According to PBE+D3(BJ), GaP (at the lattice parameters of InP) has a bulk modulus B_0 of 25 GPa. Measurements on unstrained GaP (cubic, F-43m) find a bulk modulus of 89 GPa.
At the PBE level, cubic Pd2AgAu (Fm-3m) shows a bulk modulus B_0 of 138 GPa.
According to vdW-DF-C09, 1T-PtTe2 has a bulk modulus B_0 of 61 GPa.
At the MACE-MPA-0 (machine-learned potential) level, cubic Hg3P2 (Ia-3) shows a bulk modulus B_0 of 35 GPa.
At the r2SCAN level, rhombohedral MgZnGe2O6 (R3) shows a bulk modulus B_0 of 189 GPa.
At the optB88-vdW level, Ir shows a bulk modulus B_0 of 343 GPa. In the lab, it shows a bulk modulus of 364 GPa.
At the PBEsol level, Cu (Fm-3m) shows a bulk modulus B_0 of 169 GPa. Experiment gives it a bulk modulus of 137 GPa.
According to rigid-ion Morse (force field), inverse spinel Mg2SnO4 (Imma) has a bulk modulus B_0 of 141 GPa.
According to PBEsol, tetragonal Ge5SiN8 (I-4) has a bulk modulus B_0 of 203 GPa.
At the PBEsol level, cubic TiCr3N4 (Pm-3m) (remark: not the ground state; doubtful) shows a bulk modulus B_0 of 270 GPa.
According to PET-OMat-S (machine-learned potential), monoclinic PdNi3GeSi3 (Pm) has a bulk modulus B_0 of 147 GPa.
According to SevenNet-l3i5 (machine-learned potential), rutile MnF2 (P42/mnm) has a bulk modulus B_0 of 78 GPa. When it is measured, the bulk modulus is 88.3 GPa (ultrasonics).
According to revPBE, NiCo2S4 (C2/m) has a bulk modulus B_0 of 93 GPa.
At the SevenNet-0 (machine-learned potential) level, CsCl-type LaCd shows a bulk modulus B_0 of 44 GPa.
At the SevenNet-l3i5+D3(BJ) (machine-learned potential) level, rock-salt SrSe (Fm-3m) shows a bulk modulus B_0 of 46 GPa. In experiments on it, the bulk modulus is 45 GPa.
At the LDA level, trigonal Se (P3121) (remark: doubtful: it relaxed to a cell whose proportions differ from the given one's by over 8%) shows a bulk modulus B_0 of 39 GPa. Experimentally, Se (P3121) has a bulk modulus of 9.1 GPa (hexagonal, 298 K).
According to GFN1-xTB (tight binding), trigonal GeSi5C6 (P3m1) (at the lattice parameters of SnSi5C6) has a bulk modulus B_0 of 188 GPa.
According to MACE-MPA-0 (machine-learned potential), cubic Li3Na (Fm-3m) has a bulk modulus B_0 of 11 GPa.
According to PBEsol, CaF2-type CoSi2 has a bulk modulus B_0 of 194 GPa. Measurements on CoSi2 (Fm-3m) find a bulk modulus of 158 GPa (298 K, 660 Å film on Si(100), from fitted C11 and C12, Brillouin scattering).
According to PBE+D3, rhombohedral NaBiS2 (R-3m) (under 4.5 GPa) has a bulk modulus B_0 of 62 GPa.
According to PET-OMAD-S (machine-learned potential), hexagonal TlCN2 (P63/mmc) has a bulk modulus B_0 of 44 GPa.
At the SevenNet-l3i5 (machine-learned potential) level, monoclinic Ag2Ta8O21 (C2/m) shows a bulk modulus B_0 of 227 GPa.
According to PBE, double perovskite Cs2InBiBr6 has a bulk modulus B_0 of 20 GPa.
According to MACE-MPA-0 (machine-learned potential), cubic MoWCo4 (F-43m) has a bulk modulus B_0 of 226 GPa.
At the PBE+D3(BJ) level, hexagonal AlBNP (P-6m2) shows a bulk modulus B_0 of 85 GPa.
According to LDA, rock-salt ZrN has a bulk modulus B_0 of 284 GPa. In the lab, it shows a bulk modulus of 216 GPa (single crystal, from measured single-crystal elastic constants).
At the r2SCAN level, cubic AuPdZn2 (Fm-3m) shows a bulk modulus B_0 of 149 GPa.
According to PBE, hexagonal ZnSe (P63mc) (at the lattice parameters of ZnS) has a bulk modulus B_0 of 108 GPa. As measured, unstrained ZnSe (cubic ZnS type, F-43m) has a bulk modulus of 60 GPa (mean cation polyhedral modulus, equals crystal's by symmetry).
According to PET-MAD-S 1.6 (machine-learned potential), trigonal In2NP (P3m1) has a bulk modulus B_0 of 90 GPa.
According to LDA, trigonal GaAl2As2Sb (P3m1) has a bulk modulus B_0 of 66 GPa.
At the PBE+D3(BJ) level, rhombohedral InAlO3 (R3m) shows a bulk modulus B_0 of 190 GPa.
According to MACE-MPA-0 (machine-learned potential), rhombohedral CuFe (R-3m) has a bulk modulus B_0 of 139 GPa.